| formula | space group | system | measured | method | B_0 [GPa] |
|---|---|---|---|---|---|
| GeO2 (germania) | C2/m, #12 | - | GeO2 (tetragonal, P42/mnm): bulk modulus = 259 GPa | DFT (PBE) | 166 |
| Ba2SnZrO6 | P4/mmm, #123 | - | - | DFT (r2SCAN) | 161 |
| NbAs (niobium arsenide) | I4_1md, #109 | cell parameters taken from NbP | NbAs (tetragonal, I41md): bulk modulus = 179.6 GPa (powder, 300 K, high-pressure XRD) | DFT (PBEsol) | 268 |
| Ni8GeSi7 | Pm, #6 | - | - | MACE-MPA-0 (machine-learned potential) | 161 |
| LaMnAu2 | P4/mmm, #123 | - | - | PET-OMat-S (machine-learned potential) | 77 |
| Ga2Al3Sb2As3 | Cm, #8 | - | - | MACE-MPA-0+D3(BJ) (machine-learned potential) | 68 |
| PdPtNi6 | Pmm2, #25 | - | - | PET-OMat-S (machine-learned potential) | 197 |
| AlGaMgSe4 | R3m, #160 | - | - | DFT (PBE) | 34 |
| Fe5CoB6 | Amm2, #38 | - | - | PET-OMat-S (machine-learned potential) | 256 |
| CsCaBr2I | Pmma, #51 | - | - | DFT (PBE) | 18 |
| MnZnS2 | Cm | - | - | DFT (PBE) | 62 |
| PtCu3 | Pm-3m, #221 | - | - | DFT (r2SCAN) | 191 |
| VWCN | Pmm2, #25 | - | - | MACE-MPA-0 (machine-learned potential) | 310 |
| Ga2InAl2N5 | R3m, #160 | - | - | MACE-MPA-0+D3(BJ) (machine-learned potential) | 225 |
| WMoS2Te2 | P-6m2, #187 | - | - | DFT (LDA) | 55 |
| BaSrMgReO6 | F-43m | - | - | PET-OMat-S (machine-learned potential) | 128 |
| h-tungsten(VI) oxide | P6/mmm, #191 | - | WO3 (P21/c): bulk modulus = 27 GPa | DFT (PBEsol) | 186 |
| LaYTi2O6 | Fm-3m, #225 | - | - | MACE-MPA-0 (machine-learned potential) | 214 |
| WNb3Mo2C3 | P3m1, #156 | - | - | PET-OMat-S (machine-learned potential) | 240 |
| AuS (gold monosulfide) | P6_3mc, #186 | - | - | MACE-MPA-0 (machine-learned potential) | 58 |
| Ga2NP | P-4m2 | - | - | PET-OMat-S (machine-learned potential) | 106 |
| InBNSb | R3m | - | - | DFT (LDA) | 101 |
| B4PAs2Sb | Pmm2 | - | - | PET-OMAD-S (machine-learned potential) | 133 |
| PdFePt3Ni3 | P-4m2, #115 | - | - | PET-OMat-S (machine-learned potential) | 193 |